Benchmark for rhombohedral Lu6MoO12 (R-3)

Lattice constant a
- calculated, r2SCAN: 9.616 Å
- calculated, HSE06: 9.631 Å
- experiment: 9.594 Å (powder X-ray diffraction)

Lattice constant c
- calculated, r2SCAN: 9.137 Å
- calculated, HSE06: 9.168 Å
- experiment: 9.127 Å (powder X-ray diffraction)